Computed values

MACE-MPA-0 (machine-learned potential) predicts that cobalt aluminum germanide (Co5Al4Ge) (P4/mmm, No. 123) ([001] axis strained uniaxially by +1%) (remark: without LO-TO splitting) has a highest phonon wavenumber at q = 0 (without LO–TO splitting) of 366 cm-1.
HISS gives barium rhodium arsenide (BaRh2As2) (I4/mmm, No. 139) (lattice parameters set to BaRh2P2 values) (remark: without LO-TO splitting) a highest phonon wavenumber at q = 0 (without LO–TO splitting) of 303 cm-1.
r2SCAN predicts that CaC2-type YC2 ([110] axis strained uniaxially by +1%) (remark: without LO-TO splitting) has a highest phonon wavenumber at q = 0 (without LO–TO splitting) of 1680 cm-1.
r2SCAN gives Zn3S2Se (P31m, No. 157) (remark: without LO-TO splitting) a highest phonon wavenumber at q = 0 (without LO–TO splitting) of 322 cm-1.
PBEsol gives indium gallium aluminum antimonide (InGaAl2Sb4) (P-4m2, No. 115) (remark: without LO-TO splitting) a highest phonon wavenumber at q = 0 (without LO–TO splitting) of 323 cm-1.
PET-OMAD-S (machine-learned potential) gives V2TiSiC4 (P3m1, No. 156) (remark: without LO-TO splitting) a highest phonon wavenumber at q = 0 (without LO–TO splitting) of 745 cm-1.
PBEsol gives SrGeN2 (I-42d) (remark: without LO-TO splitting) a highest phonon wavenumber at q = 0 (without LO–TO splitting) of 759 cm-1.
HISS predicts that Ti3Zn intermetallic (Pm-3n, No. 223) (remark: without LO-TO splitting) has a highest phonon wavenumber at q = 0 (without LO–TO splitting) of 368 cm-1.
r2SCAN predicts that titanium tantalum silicide (TiTa3Si2) (Fmm2, No. 42) (remark: without LO-TO splitting) has a highest phonon wavenumber at q = 0 (without LO–TO splitting) of 440 cm-1.
PBEsol gives Al2PAs (P3m1, No. 156) (pressure: 1 GPa) (remark: without LO-TO splitting) a highest phonon wavenumber at q = 0 (without LO–TO splitting) of 420 cm-1.
LDA gives HfTi2SiC4 (P3m1, No. 156) (remark: without LO-TO splitting) a highest phonon wavenumber at q = 0 (without LO–TO splitting) of 820 cm-1.
SevenNet-l3i5 (machine-learned potential) predicts that NaRb2TeF (P4/mmm, No. 123) (remark: without LO-TO splitting) has a highest phonon wavenumber at q = 0 (without LO–TO splitting) of 194 cm-1.
r2SCAN+D3(BJ) gives lithium titanium chloride (Li2TiCl6) (R-3, No. 148) (lattice parameters set to Li2HfCl6 values) (remark: without LO-TO splitting) a highest phonon wavenumber at q = 0 (without LO–TO splitting) of 373 cm-1.
optB88-vdW predicts that niobium sulfide (NbS2) (R3m, No. 160) (lattice parameters set to NbSe2 values) (remark: without LO-TO splitting) has a highest phonon wavenumber at q = 0 (without LO–TO splitting) of 358 cm-1. When unstrained NbS2 (3-layer polytype, R3m) is measured, the highest zone-centre phonon is 450 cm⁻¹ (Raman spectroscopy).
r2SCAN gives In4AsPSb2 (I-4, No. 82) (uniaxial strain ∥ [001]: +2%, transverse dimensions constant) (remark: without LO-TO splitting) a highest phonon wavenumber at q = 0 (without LO–TO splitting) of 291 cm-1.
r2SCAN predicts that full-Heusler TiRu2Ge (remark: without LO-TO splitting) has a highest phonon wavenumber at q = 0 (without LO–TO splitting) of 251 cm-1.
r2SCAN+D3(BJ) predicts that WMo2S5Te (P3m1, No. 156) (+1% biaxial strain parallel to (0001), zero out-of-plane strain) (remark: without LO-TO splitting) has a highest phonon wavenumber at q = 0 (without LO–TO splitting) of 458 cm-1.
PET-OMat-S (machine-learned potential) predicts that Y4SiGeS2 (I-4m2, No. 119) (remark: without LO-TO splitting) has a highest phonon wavenumber at q = 0 (without LO–TO splitting) of 285 cm-1.
PBEsol predicts that SrAuP (P-6m2) (remark: without LO-TO splitting) has a highest phonon wavenumber at q = 0 (without LO–TO splitting) of 238 cm-1.
r2SCAN+D4 predicts that Ba2LiO2Br (R-3m, No. 166) (remark: without LO-TO splitting) has a highest phonon wavenumber at q = 0 (without LO–TO splitting) of 818 cm-1.
PBEsol gives titanium tantalum palladium silicide (TiTaPd2Si2) (Amm2, No. 38) (remark: without LO-TO splitting) a highest phonon wavenumber at q = 0 (without LO–TO splitting) of 336 cm-1.
N12 gives titanium nickel silicide (TiNi2Si2) (I4/mmm, No. 139) (remark: without LO-TO splitting) a highest phonon wavenumber at q = 0 (without LO–TO splitting) of 564 cm-1.
HSE06+D3 gives lead cadmium iodide (Pb2CdI6) (P-31m, No. 162) (pressure: 6 GPa) (remark: without LO-TO splitting) a highest phonon wavenumber at q = 0 (without LO–TO splitting) of 142 cm-1.
rVV10 predicts that lead chloride (PbCl4) (I-42m, No. 121) (remark: without LO-TO splitting) has a highest phonon wavenumber at q = 0 (without LO–TO splitting) of 304 cm-1.